{"formula": "MgGeN2 (magnesium germanium nitride)", "sg": "R-3m, no. 166", "case": "ε_biax = -2% in the (10-10) plane", "xc": "r2SCANh", "calculated direct gap E_g,dir [eV]": 4.478, "lab value": "MgGeN2 (Pna21): band gap 4.28 eV (film, optical transmittance)"}
{"formula": "fluorite cadmium(II) fluoride", "sg": "Fm-3m, no. 225", "case": "-1.5% [111] uniaxial strain", "xc": "GW (G₀W₀@HSE06)", "calculated direct gap E_g,dir [eV]": 7.187, "lab value": "unstrained CdF2 (Fm-3m): smallest direct gap 8.4 eV"}
{"formula": "Au3InBi2", "sg": "I4/mmm", "xc": "HSE06 hybrid DFT", "mean atomic volume [Å³/atom]": 25.0}
{"formula": "CaGa2Sb2O7", "sg": "R32", "xc": "r2SCAN+rVV10", "remark": "doubtful", "orientationally averaged effective hole mass (harmonic average) [mₑ]": 1.391}
{"formula": "BiIrTi", "sg": "F-43m, no. 216", "case": "with the lattice vectors of TiCoBi", "xc": "HSE06 hybrid DFT", "calculated bandgap energy [eV]": 1.83}
{"formula": "CdLi2Br4", "sg": "P-42m, no. 111", "xc": "TASK", "orientationally averaged effective hole mass (harmonic average) [mₑ]": 1.556}
{"formula": "TaMo2", "sg": "P4/mmm", "xc": "EAM (force field)", "elastic stiffness coefficient c44 [GPa]": 103.8, "Poisson's ratio (Voigt–Reuss–Hill average)": 0.314, "longitudinal wave speed c_L in a polycrystal [km/s]": 5.389, "polycrystalline shear wave velocity [km/s]": 2.807, "θ_D from elastic constants [K]": 368.7}
{"formula": "SbB4P3As2", "sg": "R3m, no. 160", "case": "6 GPa", "xc": "vdW-DF2", "calculated bandgap energy [eV]": 0.00}
{"formula": "Cu3PSe4 (copper selenophosphate)", "sg": "P-43m, no. 215", "case": "ε_biax = +0.5% in the (001) plane", "xc": "r2SCAN meta-GGA", "remark": "without LO-TO splitting", "highest phonon wavenumber at q = 0 (without LO–TO splitting) [cm⁻¹]": 318}
{"formula": "CsTlI2", "sg": "R3m", "xc": "SG4", "mean atomic volume [Å³/atom]": 48.4}
{"formula": "Ga3Cu2", "sg": "P-3m1, no. 164", "case": "+2.25% [0001] uniaxial strain", "xc": "r2SCAN meta-GGA", "lowest zone-center optical phonon frequency (negative if imaginary) [cm⁻¹]": 85.43}
{"formula": "GaCdAsS", "sg": "R3m, no. 160", "xc": "r2SCAN meta-GGA", "mean atomic volume [Å³/atom]": 23.9}
{"formula": "Zn2CdS3", "sg": "P3m1, no. 156", "case": "ε_biax = +1.6% in the (11-20) plane", "xc": "DFT (PBEsol)", "lowest zone-center optical phonon frequency (negative if imaginary) [cm⁻¹]": 49.67, "κ_l,avg (300 K) [W m⁻¹ K⁻¹]": 10.38, "phonon thermal conductivity κ_ph in the plane normal to c at room temperature [W m⁻¹ K⁻¹]": 10.71, "κ_L along the c axis at room temperature [W m⁻¹ K⁻¹]": 9.723, "isotopically pure lattice thermal conductivity κ_pure at room temperature, averaged over x, y and z [W m⁻¹ K⁻¹]": 10.90}
{"formula": "PbCaCl4", "sg": "P4/mmm, no. 123", "xc": "DFT-LDA", "polycrystalline shear modulus in the Voigt-Reuss-Hill approximation [GPa]": 15.10, "Young's modulus (Voigt–Reuss–Hill average) [GPa]": 41.17, "elastic stiffness coefficient c11 [GPa]": 68.98, "elastic stiffness coefficient c12 [GPa]": 50.45, "elastic stiffness coefficient c13 [GPa]": 29.40}
{"formula": "MgPb2S3", "sg": "P-3m1, no. 164", "case": "with the lattice vectors of Pb2CdS3", "xc": "GLLB-SC", "calculated direct gap E_g,dir [eV]": 1.785}
{"formula": "VB2 (vanadium diboride)", "sg": "R-3m, no. 166", "xc": "PET-OMat-S (machine-learned potential)", "mean atomic volume [Å³/atom]": 8.4, "lab value": "VB2 (P6/mmm): volume 7.82 Å³/atom (diffraction)"}